formula & space group & case & method & result & observed \\
\hline
sylvanite AuAgTe4 & - & -4.5% biaxial strain parallel to (100) & PBEsol & mean in-plane stress σ∥ (positive = tensile) -2.289 GPa & - \\
InS & - & sheet & PBE & E_vac − E_VBM 5.76 eV & - \\
1T-tantalum diselenide & - & -0.75% biaxial strain parallel to (0001) & LDA & atomic volume 20.3 Å^3/atom & unstrained TaSe2 (P63/mmc): volume 21.67 Å³/atom (diffraction) \\
WPb2 & P6222, No. 180 & -2% biaxial strain parallel to (0001) & PBEsol & calculated band gap Eg 0.00 eV & - \\